Q: What does mBJ give for tetragonal ordered Cs0.5Rb0.5PbI3 (P4/mmm)?
A: The hole effective mass (harmonic mean over directions) is 0.161 mₑ.

Q: What does DFT-r2SCAN give for tetragonal CdN2 (I4/mmm) (remark: without LO-TO splitting)?
A: The ω_max(Γ) is 2496 1/cm.

Q: What does DFT-PBE give for rhombohedral ordered ScGe0.5Sn0.5O3 (R3)?
A: The ΔEf is -2.37 eV per atom.

Task: estimate the MACE-MPA-0 (machine-learned potential) result for tetragonal La2TiVO6 (P4/mmm).
Answer: frequency of the lowest Γ-point optical mode (negative values denote imaginary frequencies) -74.90 1/cm

Q: What does DFT-PBE give for Si-XII (ε_[0001] = -0.5%, uniaxial)?
A: The mean atomic volume is 18.2 Å^3/atom.
Measurements on unstrained Si (Fd-3m) find a volume of 20.02 Å³/atom (diffraction).

Task: estimate the LAK result for orthorhombic MnFeNi2 (Pmmm) (remark: doubtful: it includes the strain energy of another functional's geometry).
Answer: ΔEf 0.09 eV per atom

Task: estimate the DFT-HSE06 result for Ba4PbO5 (I4/mmm).
Answer: theoretical Eg 1.92 eV

Task: estimate the DFT-PBEsol result for CoAuC4 (R-3m).
Answer: N(E) within ~0.2 eV of EF 0.394 states/eV per atom

Task: estimate the DFT (LDA) result for SnHgTiTe4 (R3m) (remark: doubtful: it includes the strain energy of another functional's geometry).
Answer: ΔEf -0.22 eV per atom

Q: What does DFT-r2SCAN give for HfRhGe (P-62m) (+1% biaxial strain in the (0001) plane)?
A: The cell length a is 6.635 Å, the length of lattice vector c is 3.865 Å, the density is 11.97 g/cm^3, the average nearest-neighbour interatomic distance is 2.615 Å, the min. Hf–1NN distance is 2.767 Å and the longest center-to-vertex distance in the Hf coordination polyhedron is 3.431 Å.
When unstrained HfRhGe (P-62m) is measured, a = 6.591, c = 3.882 Å (X-ray powder diffraction).

Task: estimate the DFT-PBE result for hexagonal YScO3 (P6_3/mmc).
Answer: me* 0.92 mₑ

Q: What does DFT-r2SCAN give for argutite (GeO2) (-1% isotropic strain within the (100) plane)?
A: The theoretical lowest direct bandgap is 2.597 eV.
When unstrained GeO2 (rutile, P42/mnm) is measured, the band gap is 4.68 eV.

Task: estimate the PBE+D3 result for tetragonal ordered Ga0.8Al0.2P (I-4).
Answer: hole effective mass (harmonic mean over directions) 0.237 mₑ

Q: What does DFT-PBE give for rhombohedral LaFe12Si6 (R-3m)?
A: The largest on-site spin moment is 2.310 μ_B.

Q: What does r2SCAN+D3(BJ) give for gamma-Si3N4 (Fd-3m)?
A: The me* is 0.38 mₑ.
Measurements on Si3N4 (amorphous) find an electron mass of 0.5 m_e (film, approximate value).

Q: What does DFT-PBE give for CuPt-ordered InGaSb2 (R3m) (-2.4% biaxial strain in the (0001) plane, other dimensions held) (remark: without LO-TO splitting)?
A: The ω_max(Γ) is 209 1/cm.

Task: estimate the DFT-PBEsol result for trigonal FeCoNi (P3m1).
Answer: net magnetic moment μ 1.63 μ_B/atom
Experiment gives Fe0.333Co0.333Ni0.333 (alloy, Fm-3m) a saturation moment per atom of 1.702 μB (5 K, SQUID magnetometry).

Task: estimate the DFT-PBE result for rhombohedral Cs2RhCl3I3 (R3m).
Answer: density 4.041 g/cm^3, average nearest-neighbour interatomic distance 2.800 Å, cell length a 7.896 Å and mean distance d_avg of the 6 nearest atoms from the Rh site 2.529 Å

Task: estimate the DFT (LDA) result for a 2D slab of Bi2Se2Te (both in-plane lattice constants changed by +0.8%).
Answer: ΔE vs. the undeformed cell 0.905 meV atom⁻¹ and mean in-plane 2D stress (positive = tensile) 0.626 N/m

Task: estimate the DFT-r2SCAN result for monoclinic ordered PdTe0.5Se0.5S (Pc) (ε_[001] = +3.6%, uniaxial).
Answer: cell length a 5.688 Å, lattice parameter b 5.838 Å, density 5.619 g/cm^3, average nearest-neighbour interatomic distance 2.336 Å, min. S–1NN distance 2.264 Å and longest center-to-vertex distance in the S coordination polyhedron 2.429 Å

Task: estimate the DFT (LDA) result for orthorhombic CrWB2 (Amm2).
Answer: N(E) within ~0.2 eV of EF 0.564 states/eV per atom and mean Fermi velocity ⟨vF⟩ 4.212 10⁵ m/s

Q: What does DFT-PBE give for orthorhombic ZrPtSi (Pnma) (+1.8% [001]/[010] shear strain)?
A: The ΔE vs. the undeformed cell is 1.851 meV atom⁻¹ and the σ_shear is 1.989 GPa.

Q: What does PBE0 give for orthorhombic MoO3 (Cmcm)?
A: The theoretical lowest direct bandgap is 2.570 eV.
Experiment gives MoO3 (orthorhombic alpha-MoO3, Pnma) a smallest direct gap of 3.2 eV (nanostructure, diffuse reflectance spectroscopy).

Q: What does DFT-PBEsol give for hexagonal In (P6/mmm)?
A: The mean atomic volume is 25.6 Å^3/atom.
In experiments on In (I4/mmm), the volume is 26.02 Å³/atom (diffraction).

Q: What does DFT-PBE give for BaZrIn3Sn3 (P4mm)?
A: The mean atomic volume is 27.4 Å^3/atom.

Task: estimate the PET-OMAD-S (machine-learned potential) result for cubic AuBiIn (F-43m) (remark: without LO-TO splitting).
Answer: ω_max(Γ) 98 1/cm

Q: What does DFT-PBEsol give for anti-bixbyite Mg3P2?
A: The ΔEf is -0.66 eV per atom.
Measurements on it find a formation enthalpy of -464 kJ/mol, or -0.962 eV/atom (298 K).

Task: estimate the DFT-r2SCAN result for ZrV4N5 (Immm).
Answer: longest center-to-vertex distance in the N coordination polyhedron 2.253 Å

Task: estimate the DFT-PBE result for orthorhombic Fe2CrCGe (Cmcm).
Answer: cell length a 2.807 Å, lattice parameter b 9.867 Å and length of lattice vector c 7.781 Å

Task: estimate the PBE+D3(BJ) result for trigonal CuIn (P3m1).
Answer: ΔEf 0.25 eV per atom

Task: estimate the PBE0@PBE result for a 2D slab of SnSe2.
Answer: ionization potential (IP) 6.79 eV

Task: estimate the PBE+D3 result for cubic Sb (Pm-3m).
Answer: mean Fermi velocity ⟨vF⟩ 15.66 10⁵ m/s